{"formula": "Al1 As1 Ge2 O8", "sg": "C2/c, monoclinic", "xc": "r2SCAN+rVV10", "volume per atom [A^3/atom]": 8.9}
{"formula": "B2 Mn1", "sg": "Pnma, orthorhombic", "experiment": "B2 Mn1 (P6/mmm): volume 7.92 Å³/atom (diffraction)", "xc": "r2SCAN", "volume per atom [A^3/atom]": 7.5}
{"formula": "Ga16 La8 O35 Te1", "sg": "Cm, monoclinic", "xc": "r2SCANh", "volume per atom [A^3/atom]": 13.9}
{"formula": "As2 Be1 O6", "sg": "C2, monoclinic", "xc": "r2SCAN", "volume per atom [A^3/atom]": 12.1}
{"formula": "Al6 Cu3 Li3 S13 Se1 Zn2", "sg": "P1, triclinic", "xc": "r2SCAN", "volume per atom [A^3/atom]": 19.2}
{"formula": "In1 Mg1 Sc1 Se4", "sg": "Imma, orthorhombic", "xc": "r2SCAN+rVV10", "volume per atom [A^3/atom]": 25.2}
{"formula": "Hf1 N4 Sc3", "sg": "R-3m, rhombohedral", "xc": "r2SCAN", "volume per atom [A^3/atom]": 11.4}
{"formula": "Ti2PSe2", "sg": "R-3m", "xc": "PBEsol", "volume per atom [A^3/atom]": 18.4}
{"formula": "O3 Sn2", "sg": "R3m, rhombohedral", "xc": "HSE06", "volume per atom [A^3/atom]": 13.8}
{"formula": "Cu2 Pa1 Rb1 S4", "sg": "C2/m, monoclinic", "xc": "r2SCAN", "volume per atom [A^3/atom]": 24.3}
{"formula": "beta-Al2Te3", "sg": "P2_1/c, monoclinic", "xc": "r2SCAN+rVV10", "volume per atom [A^3/atom]": 33.3}
{"formula": "C1 La2 N2 O2", "sg": "P-3m1, trigonal", "xc": "r2SCAN", "volume per atom [A^3/atom]": 16.6}
{"formula": "InSCl", "sg": "R3m", "xc": "HSE06+D3", "volume per atom [A^3/atom]": 23.7}
{"formula": "Ge3 O9 Si1 Sr1", "sg": "P3, trigonal", "xc": "HSE06", "volume per atom [A^3/atom]": 12.4}
{"formula": "Al1 Be6 H24 Li1 Mg4", "sg": "Cm, monoclinic", "xc": "r2SCAN", "volume per atom [A^3/atom]": 10.4}
{"formula": "Se1 Th1", "sg": "I4_1md, tetragonal", "experiment": "Se1 Th1 (Fm-3m): volume 25.35 Å³/atom (diffraction)", "xc": "r2SCAN+rVV10", "volume per atom [A^3/atom]": 27.0}